Simulation summary

RbSn2F5 in P21/m
functional: r2SCAN+rVV10
ΔHf: -2.6 eV/atom

orthorhombic Ag2BaSnS4 in I222, no. 23
functional: HSE06
ΔHf: -0.9 eV/atom

Ba2RhIrN2 in C2/m
functional: r2SCAN+rVV10
ΔHf: -0.6 eV/atom

hexagonal YAuH2 in P-6m2, no. 187
functional: PBE
ΔHf: -0.3 eV/atom

Na2(OH)I in Cmcm
functional: PBE
ΔHf: -1.3 eV/atom

monoclinic K2Cu2NiO4 in C2/m, no. 12
functional: r2SCAN
ΔHf: -1.1 eV/atom

vacancy-ordered double perovskite Cs2PdBr6 in Fm-3m, no. 225
functional: r2SCAN+rVV10
ΔHf: -1.2 eV/atom

TlAgCd2Se4 in Cm
functional: r2SCAN+rVV10
ΔHf: -0.5 eV/atom

tetragonal VF2 in I41/amd, no. 141
functional: r2SCAN+U
ΔHf: -2.9 eV/atom

tetragonal LiNiO2 in I41/amd, no. 141
functional: r2SCAN
ΔHf: -1.5 eV/atom
expt.: LiNiO2 (R-3m): formation enthalpy = -593.2 kJ/mol (powder, 298 K, high-temperature oxide melt drop solution calorimetry)

hexagonal BaTl2 in P63/mmc, no. 194
functional: r2SCAN
ΔHf: -0.5 eV/atom

orthorhombic Hf3CoB2 in Amm2, no. 38
functional: r2SCAN
ΔHf: -0.6 eV/atom